{"formula": "TiMo3", "sg": "Immm", "xc": "r2SCAN meta-GGA", "G-modulus [GPa]": 86, "modulus of elasticity [GPa]": 230}
{"formula": "Li2AuGa", "sg": "F-43m", "xc": "r2SCAN meta-GGA", "G-modulus [GPa]": 33, "modulus of elasticity [GPa]": 85}
{"formula": "Y2MoO6", "sg": "C2/c", "xc": "r²SCAN+U+rVV10", "G-modulus [GPa]": 59, "modulus of elasticity [GPa]": 155}
{"formula": "3R-AgScO2", "xc": "r2SCAN meta-GGA", "G-modulus [GPa]": 40, "modulus of elasticity [GPa]": 109}
{"formula": "LuInO3", "sg": "P63cm", "xc": "r²SCAN+rVV10", "G-modulus [GPa]": 65, "modulus of elasticity [GPa]": 173}
{"formula": "VMoB2", "sg": "Amm2", "xc": "r2SCAN meta-GGA", "G-modulus [GPa]": 225, "modulus of elasticity [GPa]": 542}
{"formula": "CsCl-type TiCo", "xc": "r2SCAN meta-GGA", "G-modulus [GPa]": 90, "modulus of elasticity [GPa]": 227, "measured": "shear modulus = 54 GPa, Young's modulus = 143 GPa"}
{"formula": "Mg2CdO3", "sg": "Immm", "xc": "r²SCAN+rVV10", "G-modulus [GPa]": 90, "modulus of elasticity [GPa]": 228}
{"formula": "CuAl2Se4", "sg": "I-42m", "xc": "r²SCAN+rVV10", "G-modulus [GPa]": 21, "modulus of elasticity [GPa]": 54}
{"formula": "NaSb3O4Cl2", "sg": "Amm2", "xc": "r²SCAN+rVV10", "G-modulus [GPa]": 32, "modulus of elasticity [GPa]": 81}
{"formula": "KZrVF7", "sg": "Pnna", "xc": "r²SCAN+U", "G-modulus [GPa]": 27, "modulus of elasticity [GPa]": 65}
{"formula": "CuCdVO4", "sg": "Cmcm", "xc": "r²SCAN+U+rVV10", "G-modulus [GPa]": 36, "modulus of elasticity [GPa]": 100}
{"formula": "Ba2CdS3", "sg": "Pnma", "xc": "r2SCAN meta-GGA", "G-modulus [GPa]": 25, "modulus of elasticity [GPa]": 62}
{"formula": "Cd4OF6", "sg": "P42/nmc", "xc": "r2SCAN meta-GGA", "G-modulus [GPa]": 33, "modulus of elasticity [GPa]": 89}
{"formula": "Li2Cu3", "sg": "P-1", "xc": "GGA-PBEsol", "G-modulus [GPa]": 29, "modulus of elasticity [GPa]": 76}
{"formula": "Pd4Zn", "sg": "R-3m", "xc": "r2SCAN meta-GGA", "G-modulus [GPa]": 58, "modulus of elasticity [GPa]": 155}
{"formula": "Cu2MgIn2S5", "sg": "C2221", "xc": "r2SCAN meta-GGA", "G-modulus [GPa]": 25, "modulus of elasticity [GPa]": 68}
{"formula": "lithium trisilicate", "sg": "Pbcm", "xc": "r2SCAN meta-GGA", "G-modulus [GPa]": 46, "modulus of elasticity [GPa]": 115}
{"formula": "Al4GeS7", "sg": "Pmn21", "xc": "r2SCAN meta-GGA", "G-modulus [GPa]": 14, "modulus of elasticity [GPa]": 36}
{"formula": "Ca4RhIn", "sg": "F-43m", "xc": "r2SCAN meta-GGA", "G-modulus [GPa]": 16, "modulus of elasticity [GPa]": 41}
{"formula": "Cr2GaC MAX phase", "sg": "P63/mmc", "xc": "GGA-PBEsol", "G-modulus [GPa]": 129.3, "modulus of elasticity [GPa]": 317}
{"formula": "Lu3Mg2CrS8", "sg": "R-3m", "xc": "r2SCAN meta-GGA", "G-modulus [GPa]": 29, "modulus of elasticity [GPa]": 77}
{"formula": "TiSn2", "sg": "Fddd", "xc": "r2SCAN meta-GGA", "G-modulus [GPa]": 52, "modulus of elasticity [GPa]": 132}
{"formula": "Mg2GaCr3S8", "sg": "R-3m", "xc": "r2SCAN meta-GGA", "G-modulus [GPa]": 36, "modulus of elasticity [GPa]": 96}